{"compound": "Ac2ZnCoO6", "space_group": "Fm-3m", "method": "r2SCAN+U", "average volume per atom [Å3/atom]": 12.1}
{"compound": "MgIn2S4", "space_group": "P4122", "method": "r²SCAN", "average volume per atom [Å3/atom]": 22.3, "lab value": "MgIn2S4 (Fd-3m): volume 21.80 Å³/atom (diffraction)"}